Simulation summary

Calculations on Ac2 Cs1 F7 (100) (space group Cmmm) (15.5-Å-thick slab) with HISS+SOC yield a calculated direct band gap of 8.096 eV. Calculations on Rb2UO4 (rubidium uranate) (space group I4/mmm) with TASK yield a calculated direct band gap of 2.424 eV. Calculations on Br6 Hf1 Li2 (space group P-31m) with HSE06+D3 yield a calculated direct band gap of 4.575 eV. With DFT-HSE06, we obtain for Mg1 N2 Ti1 (space group R-3m) a calculated direct band gap of 2.593 eV. Calculations on ordered Mg0.5Zn0.5O (space group Pmc21) with HSE06@PBE yield a calculated direct band gap of 3.892 eV. Experimentally, Mg0.5Zn0.5O (alloy, P63mc) has a band gap of 4.5 eV (film). Calculations on the (100) facet of NbAsO5 (niobium oxide arsenate) (space group P4/n) (13.2-Å-thick slab) with DFT-HSE06 yield a calculated direct band gap of 4.281 eV. Calculations on the (010) surface of Sr3Cd2P4 (space group C2/m) (6.4 Å film) with HSEsol (remark: doubtful: the gap is so narrow that the bands may be crossed or inverted) yield a calculated direct band gap of 0.098 eV. Calculations on C3 Si5 (11-20) (space group P3m1) (6.3-Å-thick slab) with HSE03 (remark: doubtful: the gap is so narrow that the bands may be crossed or inverted) yield a calculated direct band gap of 0.185 eV. Calculations on Ba2 Cu1 Li1 P2 (11-20) (space group P-6m2) (4.3-Å-thick slab) with HISS yield a calculated direct band gap of 1.170 eV. With BEEF-vdW, we obtain for BaMgF4 (barium magnesium fluoride) (space group Cmc21) a calculated direct band gap of 7.443 eV. As measured, it has an optical gap of 9.5 eV (absorption onset from transmission and excitation spectra). Calculations on ordered Cd0.75Hg0.25S0.75Se0.25 (space group Cm) with HSEsol yield a calculated direct band gap of 1.290 eV and a hole eff. mass (directional harmonic avg.) of 0.297 m_0. With DFT-r2SCAN, we obtain for Au1 P1 Sr1 (11-20) (space group P-6m2) (8.5-Å-thick slab) a calculated direct band gap of 0.348 eV. With HSE12, we obtain for Rb2BaSn2Se4 (space group C2/m) a calculated direct band gap of 1.387 eV. With HSE06+D3, we obtain for ScSeCl (space group Pmmn) a calculated direct band gap of 2.442 eV. Calculations on ordered In0.4Ga0.6P0.4Sb0.6 (010) (space group Cm) (8.5-Å-thick slab) with DFT-HSE06 yield a calculated direct band gap of 1.659 eV. Calculations on ordered Hf0.25Zr0.75Se2 (space group R-3m) with HISS+SOC yield a calculated direct band gap of 1.036 eV and a hole eff. mass (directional harmonic avg.) of 0.268 m_0.